DFT results

With AM05, we obtain for CuAuZr2 (P4/mmm) a density of states within about 0.2 eV of the Fermi level of 1.159 states/eV per atom and a mean Fermi velocity of 2.640 10⁵ m/s.
With PBEsol, we obtain for AuNi3Ca2 (R-3m) a density of states within about 0.2 eV of the Fermi level of 0.836 states/eV per atom, a shear modulus (Hill average) of 47.57 GPa, a Young's modulus (Hill average) of 124.0 GPa, an elastic constant C11 of 169.1 GPa, an elastic constant C12 of 69.35 GPa and an elastic constant C13 of 72.38 GPa.
With r2SCAN, we obtain for Sr2Al3Ge (R-3m) (on the lattice of Sr2Al3Sn) a density of states within about 0.2 eV of the Fermi level of 0.420 states/eV per atom, a Drude plasma energy (mean over directions) of 4.620 eV, a Drude plasma energy (in the basal plane) of 4.740 eV, a Drude plasma energy (along c) of 4.368 eV, a resistivity times mean free path, ρλ (mean over directions) of 16.40 10⁻¹⁶ Ω m² and a resistivity times mean free path, ρλ (in the basal plane) of 15.95 10⁻¹⁶ Ω m².
With rev-vdW-DF2, we obtain for Cu2AuAg5 (I4/mmm) a density of states within about 0.2 eV of the Fermi level of 0.276 states/eV per atom.
With r2SCAN+SOC, we obtain for Sb3Ga2PAs4 (Imm2) a density of states within about 0.2 eV of the Fermi level of 0.284 states/eV per atom.
With LDA, we obtain for WSi (P2_13) (lattice fixed to that of CrSi) a density of states within about 0.2 eV of the Fermi level of 0.467 states/eV per atom.
Calculations on Au2Hf (I4/mmm) with r2SCAN yield a density of states within about 0.2 eV of the Fermi level of 0.488 states/eV per atom and a mean Fermi velocity of 3.249 10⁵ m/s.
Calculations on 1T-titanium disulfide with rVV10 yield a density of states within about 0.2 eV of the Fermi level of 0.144 states/eV per atom.
Calculations on zirconium monogermanide (Cmcm) (+3% isotropic strain within the (001) plane) with SCAN yield a density of states within about 0.2 eV of the Fermi level of 0.335 states/eV per atom, a mean Fermi velocity of 4.488 10⁵ m/s, an energy relative to the unstrained cell of 22.38 meV/atom and a mean in-plane stress, positive in tension of 6.156 GPa.
Calculations on In5PtZr (P4/mmm) with HSE06 yield a density of states within about 0.2 eV of the Fermi level of 0.339 states/eV per atom.
Calculations on hcp Al (P63/mmc) with AM05 yield a density of states within about 0.2 eV of the Fermi level of 0.407 states/eV per atom, a mean Fermi velocity of 14.90 10⁵ m/s, a Drude plasma energy (mean over directions) of 12.72 eV, a Drude plasma energy (in the basal plane) of 12.46 eV, a Drude plasma energy (along c) of 13.24 eV and a resistivity times mean free path, ρλ (mean over directions) of 4.758 10⁻¹⁶ Ω m². When Al (Fm-3m) is measured, the plasma energy is 14.98 eV, the plasma energy is 14.76 eV (Drude fit to measurements, epsilon infinity taken as 1), the plasma energy is 14.8 eV and the product of resistivity and mean free path is 7.6 10⁻¹⁶ Ω m² (single crystal, by Fuchs' model, residual resistivity against thickness).
Calculations on InZrSi2 (P4/mmm) (lattice fixed to that of ZrInAl2) with LDA yield a density of states within about 0.2 eV of the Fermi level of 0.537 states/eV per atom.
Calculations on YZrCu2 (Amm2) (on the lattice of YZrPd2) with HISS yield a density of states within about 0.2 eV of the Fermi level of 0.641 states/eV per atom and a mean Fermi velocity of 2.953 10⁵ m/s.
With vdW-DF3-opt1, we obtain for ordered Hf0.5Zr0.5SeTe (P-3m1) (+1% isotropic strain within the (0001) plane) a density of states within about 0.2 eV of the Fermi level of 0.257 states/eV per atom, an energy relative to the unstrained cell of 1.538 meV/atom and a mean in-plane stress, positive in tension of 1.011 GPa.
With N12, we obtain for Al2CuTi (Fm-3m) a density of states within about 0.2 eV of the Fermi level of 0.903 states/eV per atom and a mean Fermi velocity of 2.749 10⁵ m/s.
Calculations on ordered Ta0.5Nb0.5 (Cmme) (lattice fixed to that of TaW) with AM05 yield a density of states within about 0.2 eV of the Fermi level of 1.319 states/eV per atom and a mean Fermi velocity of 4.742 10⁵ m/s.